DFT results

1. FeB-type HfSi (Pnma), (100) surface, 10.3 Å film: PET-OMAD-S (machine-learned potential) surface energy per unit area 2.45 J/m2
2. tr6-CaSi2: PBEsol density of states within about 0.4 eV of the Fermi energy 0.192 states/eV per atom
3. Zr2SnBaO6 (Pmm2, #25): HSE06@PBE theoretical width of the largest electronic gap close to EF 4.155 eV, theoretical electronic gap between occupied and empty levels 4.155 eV
4. Al6SbPAs4 (Cm, #8): LDA (remark: doubtful: it includes the strain energy of another functional's geometry) energy relative to the composition-weighted average of Al3PAs2 and Al3SbAs2 in their Imm2 forms 8.717 meV per atom
5. monoclinic Ga2O3 (100), 17.9 Å slab: PBEsol ⟨dNN⟩ 1.867 Å, separation of the film's two opposite outermost atomic planes 16.04 Å, minimum distance between any two atoms 1.829 Å
6. Hg3Sb2S2Cl8 (C2/m, #12): r2SCAN+D3(BJ) (remark: doubtful) electron band mass 1.64 m0
7. TiHfO4 (100) (Pmma, #51), 7.8 Å slab: WC (remark: doubtful: it includes the strain energy of another functional's geometry) surface energy per unit area 0.89 J/m2
8. Ni3Co2Fe3 (Pm, #6): EAM (force field) V/N 11.2 Å^3/atom
9. Bi3SbTe6, neutral missing Te atom (V_Te) (site 1 of 6) in a sheet, supercell of 20 atoms: optB88-vdW electron affinity χ 4.56 eV
10. HfTi2Fe (P4/mmm), (110) surface, 8.4 Å film: WC (remark: doubtful) workfunction 4.16 eV
11. Ge2MoCrTe6 (R3, #146): PBE theoretical bandgap 0.00 eV
12. MoTiSi2 (Pmn21, #31): PET-MAD-S 1.6 (machine-learned potential) (remark: doubtful: it relaxed to a cell whose proportions differ from the given one's by over 8%) Hill shear modulus 98.21 GPa, modulus of elasticity (Hill average) 248.1 GPa
13. TiH (Fm-3m, #225), neutral missing H atom (V_H), supercell of 54 atoms: r2SCAN mean radial displacement of the defect's first coordination shell (positive outward) -0.027 Å, maximum displacement of a host atom from its unrelaxed position 0.027 Å
14. NbTa2N3 (P3, #143): PET-MAD-S 1.6 (machine-learned potential) Hill shear modulus 175.2 GPa, modulus of elasticity (Hill average) 433.6 GPa, second-order elastic constant C11 488.5 GPa, second-order elastic constant C12 205.2 GPa, second-order elastic constant C13 120.4 GPa, second-order elastic constant C33 611.5 GPa
15. Ta2O5 (Pmmn, #59): PBEsol V/N 13.8 Å^3/atom [measured: Ta2O5 (Pmmm): volume 12.73 Å³/atom (diffraction)]
16. cubic CuSe2: PBE density of states within about 0.4 eV of the Fermi energy 0.570 states/eV per atom
17. ScY2NaS4 (010) (C2/m, #12), 3.9 Å slab: PBE surface energy per unit area 0.81 J/m2
18. NiCoFe2 (110) (P4/mmm, #123), 6.1 Å slab: PBEsol density of states within about 0.2 eV of the Fermi energy 0.909 states/eV per atom, spin polarisation near the Fermi level -60.48 %, largest local magnetic moment (spin contribution) 2.877 μB
19. Al3Ga2InP5N (Cm, #8): SCAN V/N 19.2 Å^3/atom
20. WSiC2 (P63mc, #186), neutral missing C atom (V_C) (next to 1 Si and 3 W), supercell of 32 atoms: PBE mean radial displacement of the defect's first coordination shell (positive outward) 0.051 Å, maximum displacement of a host atom from its unrelaxed position 0.601 Å
21. Zn5MgO6 (10-10) (P31m, #157), 14.6 Å slab: rigid-ion Morse (force field) surface energy per unit area 1.28 J/m2
22. HfZrGeSiO8 (I-4), neutral Hf vacancy, 48-atom cell: PBEsol total spin moment per cell 4.002 μB, largest local magnetic moment (spin contribution) 0.434 μB
23. HfO2 (Pca21), (100) surface, 7.8 Å film: PBE ionization potential 7.17 eV
24. Ag2NaLiO2 (C2/c, #15), neutral Ag-on-Na antisite (Ag_Na), 24-site supercell, all Δμ = 0 relative to the elemental phases: LDA (remark: doubtful: it includes the strain energy of another functional's geometry) ΔEf 1.88 eV
25. Al2InPAs2 (010) (Cm, #8), 8.1 Å slab: PBEsol ionization potential 5.35 eV
26. Heusler SnCo2V: PET-OMat-S (machine-learned potential) formation energy from the elements -0.08 eV/atom
27. RhIr3 (100) (I4/mmm, #139), 7.6 Å slab: PBE workfunction 5.46 eV
28. B33 TiNi (Cmcm, #63): PBEsol (remark: doubtful) mean Fermi speed 2.107 10⁵ m/s
29. Cr2Cl3Br3 (R3, #146): rev-vdW-DF2 (remark: without LO-TO splitting) top zone-centre optical mode 332 cm⁻¹
30. 4H-ZnS (10-10), 13.3 Å slab: PBE surface energy per unit area 0.51 J/m2
31. TaMoN2 (P-3m1): MS2 density of states within about 0.4 eV of the Fermi energy 0.388 states/eV per atom
32. Ge (111), 13.1 Å layer with hydrogen surface passivation: PET-OMat-S (machine-learned potential) surface formation energy with respect to the bulk and H2 molecules 0.227 J/m2